Compound, Space group, Case, observed, Functional, Remark, Result
SiCoGe, "Pnma, orthorhombic", -, -, r²SCAN, -, lattice parameter along the a axis 7.042 Å; cell parameter along the b axis 3.774 Å; lattice parameter c 6.321 Å; calculated density 6.312 g/cm^3; average nearest-neighbor distance 2.307 Å; minimum first-shell coordination distance d_min of Co 2.259 Å
CsCoS2, Immm, -, -, GGA-PBEsol, -, average volume per atom 25.8 Å³/atom
NiN4H6O4, "C2/m, monoclinic", at 2 GPa, -, GAM, -, theoretical smallest valence-to-conduction band gap at the same k-point 1.651 eV
AgAlTiO4 (silver aluminum titanium oxide), "I-4, tetragonal", -, -, MACE-MPA-0 (machine-learned potential), -, elastic stiffness coefficient c44 13.47 GPa; polycrystalline Poisson's ratio ν (Hill average) 0.320; vL (polycrystal) 4.117 km/s; transverse sound velocity vt of the polycrystalline aggregate 2.120 km/s; θD from elastic constants 279.9 K
Mg2Sc6O, Fm-3m, at 4.5 GPa, -, DFT-LDA, -, average volume per atom 18.4 Å³/atom
PbFBr, C2/m, -, -, TASK, -, theoretical smallest valence-to-conduction band gap at the same k-point 5.092 eV
V2CaO2F8, "C2/m, monoclinic", at 1 GPa, -, rev-vdW-DF2, -, theoretical E_gap 3.01 eV
Cd7S5Se2, "C2/m, monoclinic", -, -, r²SCAN, -, average volume per atom 21.1 Å³/atom
CrFe5Al4, P4/mmm, +0.75% uniaxial strain along [001], -, GGA-PBEsol, -, average volume per atom 11.3 Å³/atom
Ta-Rh-Co-Al compound TaRh3Co3Al, "Amm2, orthorhombic", +1.5% [001]/[010] shear strain, -, TPSS, -, density of states within about 0.2 eV of the Fermi energy 0.873 states/eV per atom
W4TaZrTi2Si4, "Amm2, orthorhombic", -, -, r2SCAN+SOC, -, formation enthalpy -0.45 eV/atom
CuCd2GaTe4 (copper cadmium gallium telluride), "I-42m, tetragonal", -, -, HSE, -, average volume per atom 31.4 Å³/atom
Ti3W3Al2C4, P3m1, +1.6% uniaxial strain along [0001], -, r²SCAN, -, lattice parameter along the a axis 2.995 Å; lattice parameter c 19.01 Å; calculated density 8.964 g/cm^3; average nearest-neighbor distance 2.235 Å; minimum first-shell coordination distance d_min of W 2.110 Å; first-shell W bond distance (max.) 2.130 Å
C4H6N4O4, R-3, -, "volume 9.41 Å³/atom (293 K, diffraction)", PBEsol+D3, -, average volume per atom 8.4 Å³/atom
CoNiP, P4/nmm, -3% biaxial strain in the (100) plane, -, r²SCAN, -, average volume per atom 10.3 Å³/atom
Ge2HfCl7F, Cm, -, -, rev-vdW-DF2, -, average volume per atom 25.6 Å³/atom
Co2Cu7, P-31m, -, -, SevenNet-l3i5 (machine-learned potential), -, lowest optical-branch frequency at the BZ center (negative for an imaginary mode) 98.39 1/cm
Ti-Ni-Bi compound TiNi6Bi, "P4/mmm, tetragonal", -, -, r²SCAN, -, density of states within about 0.2 eV of the Fermi energy 0.520 states/eV per atom
Sc2S (scandium sulfide), "P63mc, hexagonal", -, -, LAK, -, density of states within about 0.2 eV of the Fermi energy 0.914 states/eV per atom
Ni3Ge4 (nickel germanide), "R-3m, rhombohedral", -, -, optB88-vdW, -, density of states within about 0.2 eV of the Fermi energy 0.365 states/eV per atom
Co3Pd5, P4/mmm, "+3% biaxial strain in the (001) plane, other dimensions held", -, PET-OMat-S (machine-learned potential), -, energy relative to the unstrained structure 25.12 meV/atom; half-trace of the in-plane stress tensor (compression negative) 9.083 GPa
C10H22MgN4O16P4, "P-1, triclinic", at 2 GPa, -, r2SCAN+D3(BJ), doubtful, CBM effective mass 6.87 m_0
CaIn4As2 (calcium indium arsenide), "C2/m, monoclinic", -, -, PET-OMat-S (machine-learned potential), -, average volume per atom 26.3 Å³/atom
Ca-La-Ni-Pb compound CaLaNi2Pb2, "P-3m1, trigonal", -, -, HISS, -, theoretical E_gap 0.00 eV
MgAgAs-type NiLuSb, -, -, -, AM05+U, -, GH 65.20 GPa; isotropic Young's modulus in the Voigt–Reuss–Hill (VRH) scheme 162.5 GPa; elastic stiffness coefficient c11 213.9 GPa; elastic stiffness coefficient c12 52.93 GPa; elastic stiffness coefficient c44 56.60 GPa; polycrystalline Poisson's ratio ν (Hill average) 0.246
Mn6NiAs2, P-62m, -, -, HSE, -, density of states within about 0.2 eV of the Fermi energy 0.334 states/eV per atom; spin polarization ratio near the Fermi energy -38.56 %; maximum atom-resolved spin moment 4.483 μB
BaLaMn2S5 (barium lanthanum manganese sulfide), "P4/mmm, tetragonal", "ε_biax = +1.5% in the (001) plane, all other strains zero", -, HSE, -, magnetic moment per atom 1.00 μB per atom
Au2HgSiSeTe3, P1, -, -, EV93, doubtful, CBM effective mass 0.32 m_0
C16H22Se8, "P-1, triclinic", -, -, r2SCAN+D3(BJ), -, lowest optical-branch frequency at the BZ center (negative for an imaginary mode) 33.15 1/cm
CH7P7S4, Pc, -, -, rVV10, -, hole eff. mass (directional harmonic avg.) 3.554 m_0; GH 3.84 GPa; isotropic Young's modulus in the Voigt–Reuss–Hill (VRH) scheme 10.55 GPa; polycrystalline Poisson's ratio ν (Hill average) 0.371
AuAg5Sn6, P-3m1, on the lattice of AuCu5Sn6, -, r²SCAN, -, density of states within about 0.4 eV of the Fermi energy 0.286 states/eV per atom
C4H6N4O3S2, "P-1, triclinic", at 1 GPa, "C4H6N4O3S2 (P-1) at ambient pressure: volume 10.81 Å³/atom (100 K, diffraction)", HSE06+D3, -, average volume per atom 10.1 Å³/atom